Calculated properties

We ran CHGNet 0.3.0 (machine-learned potential) on TaTiMn4B2 (No. 38) (+1.6% uniaxial deformation along [100]) (remark: doubtful: it relaxed to a cell whose proportions differ from the given one's by over 8%) and found that its strain energy per atom is 1.247 meV per atom and its uniaxial normal stress (compression negative) is 2.454 GPa.
We ran MEAM (force field) on MnCoNi6 (No. 25) (+1.5% uniaxial deformation along [001]) and found that its mean atomic volume is 11.2 Å^3/atom.
We ran evGW@r²SCAN on SrLi2Se2 (No. 141) and found that its calculated minimum direct band gap is 4.391 eV.
We ran r²SCAN on NaLi2CrO4 (I-42m) (at 10 GPa) and found that its mean atomic volume is 9.6 Å^3/atom.
When CaZn2S3 (No. 12) is calculated with HSE, the E_form is -1.17 eV/atom.
When LaMnSiN (No. 129) is calculated with LDA, the lowest Γ-point phonon frequency excluding acoustic modes (imaginary reported as negative) is 96.91 cm⁻¹.
We ran GGA-PBEsol on Ir2Co3PtAl2 (No. 47) (+1% (001) biaxial strain) and found that its near-Fermi-level density of states (DOS, window half-width ≈ 0.2 eV) is 1.210 states/eV per atom, its spin polarization around the Fermi energy is -28.17 %, its highest spin moment of any atom is 1.591 μB, its strain energy per atom is 1.850 meV per atom and its avg. in-plane stress (+ = tension) is 2.247 GPa.
We ran vdW-DF-C09 on cubic antiperovskite Sr3SiO and found that its mean atomic volume is 24.9 Å^3/atom. Experimentally, Sr3SiO (Pnma) has a volume of 25.54 Å³/atom (diffraction).
When MnAu6Zn (No. 12) is calculated with PBEsol+DMFT, the largest long-lived d-shell local moment in the paramagnetic state is 3.861 μB and the highest instantaneous on-site magnetic moment of the d electrons is 3.944 μB.
We ran MS0 on Zr3NbAl2C2 (No. 164) (P-3m1 chemical order, 0% hetero-pairs) and found that its near-Fermi-level density of states (DOS, window half-width ≈ 0.4 eV) is 0.361 states/eV per atom.
When rhombohedral perovskite LaCuO3 (-3% uniaxial deformation along [0001]) is calculated with PBEsol+D3(BJ), the near-Fermi-level density of states (DOS, window half-width ≈ 0.2 eV) is 0.270 states/eV per atom.
When ordered BeZnTe0.5S1.5 (No. 8) is calculated with DD-r²SCANH, the calculated minimum direct band gap is 2.591 eV.
We ran r²SCAN on MgZnSe2 (I-42d) and found that its effective mass of electrons is 0.18 m₀.
When Ti4SnS6Se4 (No. 156) (P = 0.5 GPa) is calculated with r²SCAN-L, the near-Fermi-level density of states (DOS, window half-width ≈ 0.4 eV) is 0.270 states/eV per atom.
When Zr4TaC4 (No. 87) is calculated with r²SCAN, the near-Fermi-level density of states (DOS, window half-width ≈ 0.2 eV) is 0.464 states/eV per atom.
We ran AM05 on MgLa3Ru (Pm-3m) (+0.5% biaxial strain in the (001) plane) and found that its near-Fermi-level density of states (DOS, window half-width ≈ 0.2 eV) is 0.926 states/eV per atom, its strain energy per atom is 0.538 meV per atom and its avg. in-plane stress (+ = tension) is 0.430 GPa.
We ran HISS on FeCoSi (No. 62) and found that its near-Fermi-level density of states (DOS, window half-width ≈ 0.4 eV) is 0.240 states/eV per atom, its spin polarization around the Fermi energy is -27.31 % and its highest spin moment of any atom is 2.916 μB.
We ran PBEsol+D3 on Cu2Al3 (No. 164) (+1.6% (10-10) biaxial strain, out-of-plane dimension fixed) and found that its calculated electronic band gap is 0.00 eV.
We ran GLLB-SC on ordered Sn0.5Ge0.5Se0.25Te0.75 (No. 6) and found that its calculated electronic band gap is 0.70 eV.
We ran r²SCAN+rVV10 on TiPtSi (No. 186) and found that its mean atomic volume is 15.3 Å^3/atom.
We ran MACE-MPA-0 (machine-learned potential) on Pt2MoTeSe5 (Cm) (remark: doubtful: it relaxed to a cell whose proportions differ from the given one's by over 8%) and found that its lowest Γ-point phonon frequency excluding acoustic modes (imaginary reported as negative) is 58.54 cm⁻¹.
We ran AM05 on AlGaSnBi2 (I-4m2) and found that its mean atomic volume is 25.8 Å^3/atom.
When Cs4CdSc2Cl12 (No. 166) (+1.12% [11-20]/[1-100] shear strain) is calculated with HSE (remark: doubtful), the effective mass of electrons is 2.07 m₀.
We ran AM05 on Co2PdCu2 (No. 12) (120° magnetic spiral) and found that its highest spin moment of any atom is 1.345 μB and its E − E(parallel-spin start) is 148.2 meV per Co atom.
We ran HSE on Sr4Rh2Au2CN (I4/mmm) and found that its mean atomic volume is 22.5 Å^3/atom.
We ran vdW-DF2 on NaTlHg2Sb2 (P-3m1) (remark: without LO-TO splitting) and found that its ω_max(Γ) is 101 cm⁻¹.
When orthorhombic sodium tetrafluoroborate (-1.2% uniaxial deformation along [001]) is calculated with WC, the calculated minimum direct band gap is 8.423 eV.
When TaNb2MoAs4 (No. 25) is calculated with PET-OMAD-S (machine-learned potential), the E_form is -0.59 eV/atom.
We ran r²SCAN on Ga2CuAgO4 (No. 187) and found that its calculated density is 6.767 g/cm³, its nearest-neighbor distance averaged over all atoms is 1.955 angstrom, its lattice parameter along the a axis is 2.982 angstrom, its unit cell dimension c is 11.94 angstrom and its average nearest-neighbor distance at the 6-coordinate Ga site is 1.995 angstrom.
When HfSi3C4 (No. 38) is calculated with MN15-L, the orientationally averaged effective hole mass (harmonic average) is 1.437 m₀.
When TiFe2In (No. 123) (collinear uudd ordering) is calculated with AM05, the near-Fermi-level density of states (DOS, window half-width ≈ 0.4 eV) is 1.112 states/eV per atom and the highest spin moment of any atom is 0.540 μB.
We ran GGA-PBEsol on ordered NaIn0.5Al0.5Se2 (No. 82) (remark: without LO-TO splitting) and found that its ω_max(Γ) is 364 cm⁻¹.